When orthorhombic NbTiSi4 [Amm2] is calculated with PET-OMat-S (machine-learned potential), the E_form is -0.5 eV per atom.

We ran revPBE on LiCuIn2 [F-43m] and found that its E_form is 0.0 eV per atom.

When tetragonal Ba2TaSnO6 [P4/mmm] (+1.2% (001) biaxial strain) is calculated with PBEsol, the atomic volume is 15 Å³ per atom.

When InGa3S4 [P3m1] (on the lattice of InGa3Se4) is calculated with HSE06@PBE, the computed min. direct gap is 1.501 eV.

Measurements on CrSBr (Pmmn) find a saturation moment per atom of 0.9167 μB (orthorhombic layered van der Waals, single crystal, in a saturating field, magnetization). When orthorhombic chromium thiobromide [Pmmn] is calculated with PBE, the magnetic moment per atom is 1.0 μB/atom.

We ran HSE06@PBE on tetragonal Cs3NbO8 [I-42m] (with the lattice vectors of Rb3NbO8) and found that its computed energy gap is 5.2 eV.

We ran PBEsol on monoclinic Pt2Co2SiGe3 [Pm] and found that its E_form is -0.5 eV per atom.

Measurements on Se (P3121) find a C33 of 83.6 GPa (single crystal), a C44 of 14.9 GPa (hexagonal, single crystal, 300 K), a Poisson's ratio of 0.27 (from measured elastic constants, ultrasonic), a longitudinal speed of sound of 3350 m/s, or 3.35 km/s (293 K) and a Debye temperature of 150 K (hexagonal, determined at low temperature). Measurements on Se (amorphous) find a transverse speed of sound of 0.96 km/s (290 K). When trigonal elemental selenium [P3_121] is calculated with AM05, the elastic stiffness coefficient c33 is 86.08 GPa, the elastic stiffness coefficient c44 is 24.93 GPa, the isotropic Poisson ratio (VRH) is 0.195, the polycrystalline P-wave velocity is 2.483 km/s, the transverse elastic wave velocity in the polycrystal is 1.529 km/s and the ΘD (elastic) is 170.0 K.